Crystal; Space group; Case; Theory; Remark; Result; experiment
cubic SrTiO3; Pm-3m, cubic; uniaxial strain ∥ [001]: -1.5%, transverse dimensions constant; PBEsol; without LO-TO splitting; maximum zone-center phonon frequency (no LO-TO splitting) 570 cm⁻¹; unstrained SrTiO3 (cubic perovskite, Pm-3m): highest zone-centre phonon 544 cm⁻¹ (single crystal, 300 K, infrared ellipsometry)
Ca6GaN5; P63/mcm, hexagonal; -; r2SCAN+D3(BJ); -; formation energy -1.04 eV per atom; -
full-Heusler Ni2MnGe; -; -; AM05; -; computed energy band gap 0.00 eV; -
h-BN; -; -1.5% equibiaxial strain in (0001); rev-vdW-DF2; -; "strain-induced change in total energy 14.26 meV/atom; average in-plane stress (tensile positive) -17.37 GPa"; -
Mn2AsCl; P4mm, tetragonal; +1.2% equibiaxial strain in (001); PBE; -; magnetization M 0.00 Bohr magnetons per atom; -
Cu4PtNi2Al; R-3m, rhombohedral; -; PET-OMat-S (machine-learned potential); -; lowest ω_opt(Γ) (< 0 if imaginary) 80.83 cm⁻¹; -
Mg7Li; P-6m2, hexagonal; -0.5% equibiaxial strain in (0001); PET-MAD-S 1.6 (machine-learned potential); -; volume 22.0 A^3/atom; -
In2GaAlP4; R3m; at 3 GPa; PBEsol; without LO-TO splitting; maximum zone-center phonon frequency (no LO-TO splitting) 448 cm⁻¹; -